DFT results

When AgCl (P42/mnm) is calculated with HISS, the calculated band-gap energy is 3.3 eV. As measured, AgCl (Fm-3m) has a band gap of 3.25 eV.
We ran r2SCAN on a neutral tellurium-site vacancy (6-fold site) in Ca₆LaTe₈ (I4/mmm) (vs. pure elements, 30 atoms/cell) and found that its energy of formation is 1.7 eV.
We ran r2SCAN on the (110) surface of HfIr2Zn (Fm-3m) (6.6 Å film) (remark: doubtful) and found that its electronic density of states near the Fermi level (within about 0.2 eV) is 0.514 states/eV per atom.
We ran r2SCAN on MgScIr₂Ga₂ (P3̄m1) and found that its average volume per atom is 16 Å³/atom.
When a neutral tantalum-site vacancy (site 2 of 2) in Ta₂WMoN₄ (P3m1) (vs. pure elements, 32 atoms/cell) is calculated with r2SCAN, the energy of formation is 0.7 eV.
When a neutral zinc-site vacancy (site 1 of 2) in MgHg₃Zn₂Te₆ (P3m1) (36 atoms/cell) is calculated with r2SCAN, the calculated width of the largest electronic gap close to E_F is 0.405 eV and the calculated E_LUMO − E_HOMO is 0.000 eV.
We ran optB88-vdW on a phosphorus-for-magnesium substitution in B1 MgSe (1-in-16 replacement) and found that its total magnetic moment per cell is 1 Bohr magnetons and its maximum local spin moment is 0.546 Bohr magnetons.
We ran LDA on a neutral bismuth-site vacancy in SrAgBiSe₃ (P2₁/m) (vs. pure elements, 24 atoms/cell) (remark: doubtful: it includes the strain energy of another functional's geometry) and found that its energy of formation is 3.6 eV.
When In₂HfSiO₇ (010) (Cm) (13.2 Å thick) is calculated with HISS, the EA is 3.4 eV.
We ran MACE-MPA-0 (machine-learned potential) on Ni₃Al₂ (Fdd2) and found that its bulk modulus B_0 is 159 GPa.
When NbPdSi (110) (Pnma) (6.5 Å thick) is calculated with HISS, the calculated band-gap energy is 0.0 eV.
We ran LDA on PbSn₅Te₆ (010) (C2/m) (13.4 Å thick) (remark: doubtful: it includes the strain energy of another functional's geometry) and found that its E_surf is 0.4 J/m2.